Calculated properties

PBEsol gives cristobalite-like BPO4 (+1% biaxial strain in the (001) plane) a computed smallest direct gap of 7.464 eV.
LDA predicts that BN (No. 42) has a computed smallest direct gap of 4.356 eV. In the lab, BN (hexagonal (layered), P63/mmc) shows a smallest direct gap of 6.42 eV (film, 300 K, photocurrent excitation spectroscopy).
HSE03 gives ScInAlN3 (P3m1) (+3% uniaxial strain along [0001]) a computed smallest direct gap of 3.070 eV.
PBEsol gives rutile-type SiO2 a computed smallest direct gap of 5.318 eV. Experimentally, SiO2 (P42/mnm) has an optical gap of 8.75 eV (single crystal, 290 K, optical absorption threshold).
PBEsol gives KNaTe (P4/nmm) a computed smallest direct gap of 1.980 eV.
B3LYP predicts that InAl2PAs2 (No. 119) (+1.5% biaxial strain in the (001) plane) has a computed smallest direct gap of 2.426 eV.
r²SCAN predicts that rock-salt SrS (No. 225) (+1.5% biaxial strain in the (111) plane) has a computed smallest direct gap of 3.368 eV. In experiments on unstrained SrS (NaCl type, Fm-3m), the smallest direct gap is 4.83 eV (single crystal, 2 K, direct gap at X point).
PBEsol gives zinc-blende GaAs (F-43m) a computed smallest direct gap of 0.415 eV. In the lab, it shows a band gap of 1.43 eV (sphalerite, at Γ).
r²SCAN0 predicts that InAlSb2 (No. 156) has a computed smallest direct gap of 2.097 eV.